First-principles data

| compound | symmetry | system | lab value | method | remark | result |
|---|---|---|---|---|---|---|
| cubic SrCl2 | - | - | - | r2SCAN+D3(BJ)-ATM | without LO-TO splitting | highest zone-center phonon 187 cm-1 |
| rock salt ScN | Fm-3m | ε_[110] = -1.2%, uniaxial | unstrained ScN (Fm-3m): density = 4.2 g/cm³ | PBEsol | - | density 4.431 g/cm³; mean distance to the nearest neighbour 2.222 Å; shortest distance from Sc to its first shell of neighbours 2.222 Å; longest distance from Sc to its first shell of neighbours 2.238 Å; mean transverse strain 0.230 % |
| TaMnSr4O8 | Cmmm | - | - | PBE+U | - | formation energy -3.13 eV/atom |
| TiZr2HfSe8 | I-42m | - | - | PBE | - | formation energy -1.02 eV/atom |
| Nb2TaZrN4 | P-6m2 | uniaxial [0001] strain of +3%, laterally clamped | - | PBEsol | - | computed band gap 0.00 eV |
| In2TeP | R-3m | - | - | SevenNet-0 (machine-learned potential) | - | bulk modulus 46 GPa |
| cubic Mn3O4 | - | - | Mn3O4 (I41/amd): volume = 11.21 Å³/atom (diffraction) | PBEsol | - | volume 10.5 Å³/atom |
| Ru3RhCo2Al6 | Cm | -3.6% biaxial strain in the (001) plane, other dimensions held | - | PBEsol | - | mean distance to the nearest neighbour 2.429 Å; shortest distance from Co to its first shell of neighbours 2.431 Å; longest distance from Co to its first shell of neighbours 2.499 Å |
| fluorite-type NiSi2 | - | +1.5% isotropic strain within the (111) plane | - | r²SCAN | - | density of states at the Fermi level 0.270 states/eV per atom; mean Fermi velocity 6.552 10⁵ m/s; energy relative to the unstrained cell 5.925 meV/atom; mean in-plane stress, positive in tension 4.554 GPa |
| W4SSe6Te | Cm | - | - | PET-OMat-S+D3(BJ) (machine-learned potential) | - | formation energy -0.53 eV/atom |
| Cd2SeTe | P3m1 | +2.25% isotropic strain within the (0001) plane | - | bond-order (force field) | - | lowest optical phonon at the zone centre (negative if imaginary) 56.75 cm⁻¹ |
| NbHf3N4 | P-1 | ordered, space group C2/m, 42% unlike pairs | - | PBE | - | volume 11.5 Å³/atom |
| AlB2-type NbB2 | P6/mmm | ε_[0001] = +1%, uniaxial | - | PBEsol | without LO-TO splitting | highest zone-center phonon 822 cm-1 |
| ZnCdMg2O4 | R3m | - | - | LAK | - | computed smallest direct gap 2.139 eV |
| Cu2Au3Pd2Si3 | P2/m | ε_[010] = +1.6%, uniaxial | - | PBE | doubtful: the k-mesh, or the interpolation on it, may be too coarse | density of states within about 0.2 eV of the Fermi level 0.313 states/eV per atom |
| Al4P3As | P-4m2 | +0.75% isotropic strain within the (001) plane | - | PBE | without LO-TO splitting | highest zone-center phonon 445 cm-1 |
| Cd4S3Se | Pm | - | - | PBE | - | volume 27.2 Å³/atom |
| W3MoS8 | P-6m2 | -4.5% biaxial strain in the (0001) plane, other dimensions held | - | PBE+D3(BJ) | - | static dielectric constant 12.4 |
| SnAu3 | Fm-3m | - | - | r²SCAN | - | lowest optical phonon at the zone centre (negative if imaginary) 73.36 cm⁻¹ |
| Ni5Ge3 | C2/c | -3% isotropic strain within the (100) plane | - | optB86b-vdW | - | computed band gap 0.00 eV |
| half-Heusler TiPtSn | F-43m | - | - | GW (G0W0@PBE) | - | computed band gap 1.06 eV |
| Sn2CGe | R3m | - | - | PET-MAD-S 1.6 (machine-learned potential) | - | formation energy 0.63 eV/atom |
| fluorite TiO2 | Fm-3m | - | - | GFN1-xTB (tight binding) | - | energy relative to the P3121 structure 248.8 meV/atom |
| Ga5P4As | R3m | - | - | r²SCAN | - | hole mass (harmonic mean over directions) 0.227 m_e |